Computed values

Calculations on AlGa2N3 (space group P3m1, No. 156) with DFT-PBE yield a theoretical density of 5.067 g/cm3, a mean nearest-neighbour distance of 1.936 Å, an a-axis lattice constant of 3.188 Å, a c lattice constant of 15.52 Å and an average of the 4 shortest interatomic distances from the Al site of 1.924 Å.

With PBE+D3(BJ), we obtain for Ti2S3Te (space group P3m1) a theoretical density of 4.418 g/cm3, a mean nearest-neighbour distance of 2.482 Å, an a-axis lattice constant of 3.365 Å, a c lattice constant of 12.25 Å and an average of the 6 shortest interatomic distances from the Ti site of 2.520 Å.

Calculations on Hf3SnS8 (space group P-3m1, No. 164) with rVV10 yield a theoretical density of 5.484 g/cm3, a mean nearest-neighbour distance of 2.581 Å, an a-axis lattice constant of 3.684 Å, a c lattice constant of 23.45 Å and an average of the 6 shortest interatomic distances from the Sn site of 2.607 Å.

With DFT-PBEsol, we obtain for Cs2PtGe2 (space group P-3m1, No. 164) a theoretical density of 4.535 g/cm3, a mean nearest-neighbour distance of 2.805 Å, an a-axis lattice constant of 6.133 Å, a c lattice constant of 6.813 Å and an average distance from the Ge site to the atoms in its nearest-neighbour shell of 2.187 Å.

Calculations on Sn3HfO8 (space group Cmmm, No. 65) with DFT-PBE yield a theoretical density of 7.243 g/cm3, a mean nearest-neighbour distance of 2.091 Å, an a-axis lattice constant of 6.836 Å, a unit cell dimension b of 6.856 Å, a c lattice constant of 6.482 Å and an average of the 6 shortest interatomic distances from the Hf site of 2.091 Å.

With PBE+D3(BJ), we obtain for AlIn5N6 (space group P-6m2, No. 187) a theoretical density of 6.155 g/cm3, a mean nearest-neighbour distance of 2.054 Å, an a-axis lattice constant of 3.557 Å, a c lattice constant of 16.87 Å and an average of the 3 shortest interatomic distances from the In site of 2.054 Å.

With rev-vdW-DF2, we obtain for MnVS3 (space group C2/m) a theoretical density of 3.551 g/cm3, a mean nearest-neighbour distance of 2.234 Å, an a-axis lattice constant of 6.091 Å, a unit cell dimension b of 10.65 Å, a c lattice constant of 6.143 Å and an interaxial angle β in the conventional cell of 108.5 °.

With DFT-PBE, we obtain for AgSbO3 (space group C2/c) a theoretical density of 5.260 g/cm3, a mean nearest-neighbour distance of 1.976 Å, an a-axis lattice constant of 11.70 Å, a unit cell dimension b of 10.76 Å, a c lattice constant of 5.926 Å and an interaxial angle β in the conventional cell of 110.0 °. In the lab, it shows a = 8.457, b = 9.875, c = 8.929 Å (298 K, powder X-ray diffraction, on the paper's own axes).